Calculated properties

wurtzite InN (#186) / HSE06+D3 / Debye temperature: 394 K [expt.: Debye temperature = 660 K (298 K)]
rutile ZnF2 (#136) / revPBE+D3 / volume: 12.2 Å³/atom [expt.: volume = 11.56 Å³/atom (293 K, diffraction)]
cubic RbBH4 (F-43m) / PBEsol / elastic constant C33: 34.1 GPa / elastic constant C44: 5.6 GPa / elastic constant C66: 5.6 GPa
NaAsSe2 (Pbca) / HSE06 / formation energy: -0.61 eV/atom
Lu (#194) / LDA / spin moment of Lu: 0.00 μB
MnPS3 (C2/m) / AM05 (remark: it relaxed far from the starting structure) / spin moment of Mn: 4.08 μB [expt.: ordered moment = 4.43 μB (for Mn, by neutron diffraction)]
A15 Nb3Pb (Pm-3n) / AM05 / magnetic moment: 0.00 μB/atom
andradite garnet Fe2Ca3Si3O12 / rev-vdW-DF2 / isotropic shear modulus: 79.5 GPa / isotropic Young's modulus: 201 GPa / isotropic Poisson's ratio: 0.267 / elastic constant C11: 260 GPa / elastic constant C12: 86.2 GPa / elastic constant C13: 86.2 GPa [expt.: shear modulus = 90 GPa (andradite, garnet, single crystal, 298 K, 96 mol% andradite), C11 = 289 GPa (andradite, garnet, single crystal, 298 K, 96 mol% andradite), C12 = 92 GPa (andradite, garnet, single crystal, 298 K, 96 mol% andradite)]
EuLi2GeS4 (#121) / r2SCAN0 / calculated band gap: 3.28 eV [expt.: band gap = 2.54 eV]
NbS2Cl2 (#12), at the r2SCAN+rVV10 geometry / B3LYP (remark: it relaxed far from the starting structure) / calculated least direct gap: 2.82 eV
Heusler GaNbNi2 / PBE+D3 / lattice constant a: 5.921 Å [expt.: a = 5.958 Å (Cu2MnAl type)]
triclinic Mo2Ag2O7 / LDA / lattice constant a: 6.009 Å / lattice constant b: 7.316 Å / lattice constant c: 7.451 Å / cell angle α: 112.24 degrees / cell angle β: 92.14 degrees / cell angle γ: 113.68 degrees [expt.: a = 6.097, b = 7.507, c = 7.678 Å (295 K, powder XRD, on the paper's own axes)]
C15 NbCo2 (Fd-3m) / PBE0 / volume: 13.7 Å³/atom [expt.: volume = 12.95 Å³/atom (diffraction)]
RbScSe2O6 (#186) / PBE+D3 / lattice constant a: 5.652 Å / lattice constant c: 12.123 Å [expt.: a = 5.593, c = 12.233 Å (298 K, diffraction)]
hexagonal YSi2 / HSE06+D3 / formation energy: -0.66 eV/atom
rutile FeF2 (#136) / r2SCAN+D3 (remark: D3 may have made this false) / lattice constant a: 4.637 Å / lattice constant c: 3.322 Å [expt.: a = 4.68, c = 3.28 Å (rutile type)]
Al2CuO4 spinel / BLYP / magnetic moment: 0.14 μB/atom
MnB4 (#14) / B3LYP / isotropic shear modulus: 259 GPa / isotropic Young's modulus: 588 GPa / isotropic Poisson's ratio: 0.134 / elastic constant C11: 538 GPa / elastic constant C12: 79.4 GPa / elastic constant C13: 84.8 GPa
AlB2-type CrB2 / r2SCAN0 / bulk modulus: 230 GPa [expt.: bulk modulus = 228 GPa]
Nb2Cs3AsSe11 (#9) / PBEsol / volume: 30.8 Å³/atom [expt.: volume = 31.08 Å³/atom (diffraction)]
LiF (#225) / optB86b-vdW / lattice constant a: 4.030 Å [expt.: a = 4.02 Å (sodium chloride structure, 298 K)]
TiOBr (#59), r2SCAN+U+rVV10 relaxed structure / G0W0@r2SCAN with spin-orbit coupling / calculated band gap: 1.63 eV [expt.: band gap = 2.0 eV (single crystal, transmittance edge)]
cubic SrF2 (#225) / optB86b-vdW / volume: 16.3 Å³/atom [expt.: volume = 15.54 Å³/atom (diffraction)]
tetragonal scheelite BiVO4 (I41/a), on the r2SCAN structure / r2SCAN0 / calculated band gap: 4.23 eV